Simulation summary

Mn$_4$N in P-43m, cubic by DFT-LDA (remark: doubtful: it includes the strain energy of another functional's geometry) -> energy of formation 0.0 eV/atom; vs measured: Mn4N (Pm-3m): formation enthalpy -30.3 kcal/mol (298 K)
ordered ZnS$_{0.8}$Se$_{0.2}$ in R3m, rhombohedral by DFT (PBEsol) -> calculated band gap 1.3 eV
ZrSi$_3$O$_8$ in C2, monoclinic by HSE06@PBE -> calculated smallest direct gap 6.970 eV
Mg$_3$Pd$_3$As$_4$ in P-43m, cubic, +1.6% strain along [111], no Poisson relaxation by DFT (PBEsol) -> density of states within about 0.2 eV of the Fermi level 0.539 states/eV per atom, energy relative to the unstrained cell 1.677 meV/atom, uniaxial stress, positive in tension 1.634 GPa
LaSb$_5$O$_{12}$ in R-3m, rhombohedral, (0001)-plane biaxial strain: +1.5%, cell clamped out of plane by DFT (PBEsol) -> energy relative to the unstrained cell 4.724 meV/atom, mean in-plane stress, positive in tension 3.822 GPa
CaF2 in Fm-3m, +1% biaxial strain in the (111) plane, other dimensions held by DFT-LDA (remark: without LO-TO splitting) -> top optical phonon 330 cm-1; vs measured: unstrained CaF2 (fluorite, Fm-3m): highest zone-centre phonon 320 cm⁻¹ (Raman spectroscopy)
chalcostibite-type CuSbSe$_2$, (010) plane strained biaxially by -3% by DFT (PBE) -> longest distance from Cu to its first shell of neighbours 2.429 Å, strain normal to the (010) plane 2.335 %
HfSeTe in P2$_1$/m, monoclinic by optB86b-vdW -> density of states within about 0.4 eV of the Fermi level 0.199 states/eV per atom
SiZrGe$_2$O$_8$ in Pmm2, orthorhombic by PBE+D3(BJ) -> density 4.965 g/cm³, mean distance to the nearest neighbour 1.848 Å, lattice constant a 2.973 Å, lattice constant b 3.599 Å, lattice constant c 12.27 Å, mean distance from the Si site to its 4 nearest neighbours 1.798 Å
Y$_2$MgP$_2$Br$_2$ in R3m, rhombohedral by PET-OMat-S (machine-learned potential) -> elastic constant C44 9.95 GPa, Poisson's ratio (Hill average) 0.336, longitudinal speed of sound in a polycrystal 3.822 km/s, transverse speed of sound in a polycrystal 1.901 km/s, elastic Debye temperature 206.4 K
Hg3Sb2 in Pn-3m by r²SCAN+rVV10 (remark: doubtful) -> density of states within about 0.2 eV of the Fermi level 0.404 states/eV per atom
Ca2TiNbO6 in P4/mmm by SevenNet-l3i5 (machine-learned potential) (remark: without LO-TO splitting) -> top optical phonon 638 cm-1
AlB$_3$N$_4$ in Imm2, orthorhombic by r²SCAN+D3(BJ) -> volume 10 Å³/atom
Fe$_5$Co$_3$Pt$_2$ in P4/mmm, tetragonal by DFT (PBEsol) -> net moment 2.0 μB/atom
ordered In$_{0.5}$Ga$_{0.5}$AlSe$_3$ in Cm, monoclinic, (001)-plane biaxial strain: +2.4%, cell clamped out of plane by DFT (PBE) (remark: doubtful) -> hole mass (harmonic mean over directions) 0.770 m_e
TaVN in P3m1, trigonal by PET-OMAD-S (machine-learned potential) -> energy of formation -1.0 eV/atom